First-principles data

CsScS2 in P63/mmc by LDA → shear modulus (Hill average) 33.20 GPa, Young's modulus (Hill average) 83.26 GPa, elastic constant C11 94.22 GPa, elastic constant C12 34.08 GPa, elastic constant C13 33.19 GPa
RbKAuAs in P21/m by MACE-MPA-0 (machine-learned potential) → volume 32.4 Å³/atom
La2Al2TeSe3 in Pm, on the lattice of La2Ga2TeSe3 by PET-OMAD-S (machine-learned potential) (remark: without LO-TO splitting) → top optical phonon 304 cm-1
AgCuCl6 in R-3 by HSE06 (remark: doubtful: a missing or small moment may come from starting with too little spin, or none) → density of states within about 0.2 eV of the Fermi level 0.327 states/eV per atom
Mg2Y6Ga3Si in I4mm, -2.4% biaxial strain in the (001) plane by LDA (VWN) → density of states within about 0.4 eV of the Fermi level 0.698 states/eV per atom
Sc2InAlN4 in R-3m by PET-OMAD-S (machine-learned potential) → energy of formation -1.27 eV/atom
GeTe2 in I4/mcm by HSE06 → volume 27.8 Å³/atom
ScAuGe in F-43m, +1.6% uniaxial strain along [111] by PET-OMAD-S (machine-learned potential) → volume 20.0 Å³/atom; vs observed: unstrained ScAuGe (P63mc): volume = 18.34 Å³/atom (diffraction)